Simulation summary

Task: estimate the rSCAN result for zincblende indium monophosphide in F-43m, cubic (external pressure of 6 GPa).
Answer: volume per atom 24 Å^3/atom
Measurements on InP (F-43m) at ambient pressure find a volume of 25.03 Å³/atom (diffraction).

Q: What does WC give for CsCl-type ZrRu ((001) biaxial strain, ε = -3%)?
A: The volume per atom is 16 Å^3/atom.
Experimentally, unstrained ZrRu (Pm-3m) has a volume of 17.16 Å³/atom (diffraction).

Task: estimate the LAK result for beryllium telluride in F-43m, cubic (external pressure of 2 GPa).
Answer: volume per atom 23 Å^3/atom

Task: estimate the DFT (r2SCAN) result for titanium monosilicide in Fm-3m, cubic.
Answer: volume per atom 16 Å^3/atom

Task: estimate the DFT (r2SCAN) result for CsCl-type LiAg in Pm-3m, cubic.
Answer: volume per atom 15 Å^3/atom
Experimentally, LiAg (Pm-3m) has a volume of 15.90 Å³/atom (diffraction).

Q: What does PET-OMAD-S (machine-learned potential) give for rocksalt cadmium(II) telluride in Fm-3m, cubic?
A: The volume per atom is 27 Å^3/atom.
Experiment gives CdTe (F-43m) a volume of 34.01 Å³/atom (diffraction).

Q: What does PET-MAD-S 1.6 (machine-learned potential) give for MgCNi3 in Pm-3m (-1% biaxial strain in the (001) plane)?
A: The volume per atom is 11 Å^3/atom.

Q: What does PET-OMAD-S (machine-learned potential) give for NaScS2 in R-3m?
A: The volume per atom is 20 Å^3/atom.

Q: What does DFT (LDA) give for ordered Ga0.5Al0.5N in P4/mmm, tetragonal (-2% uniaxial deformation along [001])?
A: The volume per atom is 9 Å^3/atom.

Task: estimate the PET-OMAD-S+D3(BJ) (machine-learned potential) result for rock-salt SrS in Fm-3m.
Answer: volume per atom 26 Å^3/atom
As measured, SrS (Fm-3m) has a volume of 27.27 Å³/atom (diffraction).

Task: estimate the DFT-PBE result for hcp rhenium in P63/mmc, hexagonal.
Answer: volume per atom 15 Å^3/atom
When it is measured, the volume is 14.71 Å³/atom (diffraction).

Q: What does DFT-PBE give for B1 hafnium(IV) carbide (+1.5% uniaxial deformation along [001])?
A: The volume per atom is 13 Å^3/atom.

Q: What does PET-OMat-S (machine-learned potential) give for NbZr3N4 in P4/mmm?
A: The volume per atom is 12 Å^3/atom.

Task: estimate the DFT (LDA) result for gamma-titanium monoaluminide.
Answer: volume per atom 15 Å^3/atom

Q: What does vdW-DF-cx give for anatase TiO2 in I41/amd?
A: The volume per atom is 11 Å^3/atom.
As measured, it has a volume of 11.37 Å³/atom (298 K, diffraction).

Task: estimate the PET-OMAD-S (machine-learned potential) result for MgCdGe2O6 in R3, rhombohedral.
Answer: volume per atom 11 Å^3/atom

Task: estimate the BLYP result for gold in Fm-3m, cubic ((110) biaxial strain, ε = +3%).
Answer: volume per atom 20 Å^3/atom
Experimentally, unstrained Au (Fm-3m) has a volume of 16.88 Å³/atom (293 K, diffraction).

Task: estimate the rVV10 result for ordered Hf0.5Zr0.5N in R3m, rhombohedral.
Answer: volume per atom 15 Å^3/atom

Q: What does SCC-DFTB (tight binding) give for hexagonal diamond elemental silicon (external pressure of 2 GPa)?
A: The volume per atom is 20 Å^3/atom.
When Si (Fd-3m) at ambient pressure is measured, the volume is 20.02 Å³/atom (298 K, diffraction).

Task: estimate the PET-OMat-S (machine-learned potential) result for hcp elemental lead in P63/mmc, hexagonal.
Answer: volume per atom 32 Å^3/atom
Measurements on it find a volume of 29.31 Å³/atom (diffraction).

Task: estimate the DFT-PBE result for MgZnO2 in P-4m2 (+1.6% biaxial strain in the (100) plane).
Answer: volume per atom 13 Å^3/atom

Task: estimate the DFT-PBEsol result for 4H-metallic silver in P63/mmc, hexagonal ((0001) biaxial strain, ε = -4.5%).
Answer: volume per atom 16 Å^3/atom
Measurements on unstrained Ag (P63/mmc) find a volume of 18.04 Å³/atom (diffraction).

Task: estimate the PET-OMAD-S (machine-learned potential) result for body-centered tetragonal indium metal (remark: doubtful).
Answer: volume per atom 26 Å^3/atom
Experiment gives it a volume of 26.02 Å³/atom (diffraction).

Q: What does vdW-DF2 give for Ga2PN in P-4m2, tetragonal?
A: The volume per atom is 17 Å^3/atom.

Task: estimate the PET-OMAD-S (machine-learned potential) result for HfZrNi4Si4 in Cmmm.
Answer: volume per atom 13 Å^3/atom

Task: estimate the RPBE result for ordered Sc0.5Ga0.5N in R-3m, rhombohedral ((0001) biaxial strain, ε = +1%).
Answer: volume per atom 11 Å^3/atom

Task: estimate the DFT (LDA) result for potassium metatantalate in Pm-3m, cubic (external pressure of 4 GPa).
Answer: volume per atom 12 Å^3/atom
Experiment gives KTaO3 (Pm-3m) at ambient pressure a volume of 12.69 Å³/atom (298 K, diffraction).

Task: estimate the DFT (r2SCAN) result for tetragonal platinous sulfide.
Answer: volume per atom 19 Å^3/atom
Experiment gives it a volume of 18.36 Å³/atom (diffraction).

Task: estimate the PET-OMAD-S (machine-learned potential) result for ordered Sc0.75Al0.25N in R-3m, rhombohedral.
Answer: volume per atom 10 Å^3/atom

Task: estimate the DFT (r2SCAN) result for tantalum(III) nitride in P63mc, hexagonal.
Answer: volume per atom 13 Å^3/atom
Experimentally, TaN (P6/mmm) has a volume of 11.31 Å³/atom (diffraction).

Task: estimate the PET-MAD-S 1.6 (machine-learned potential) result for W7Ti in P-4m2, tetragonal.
Answer: volume per atom 16 Å^3/atom

Q: What does PET-OMat-S (machine-learned potential) give for indium(II) telluride-II (external pressure of 2 GPa)?
A: The volume per atom is 30 Å^3/atom.
Experiment gives InTe (Fm-3m) at ambient pressure a volume of 29.22 Å³/atom (diffraction).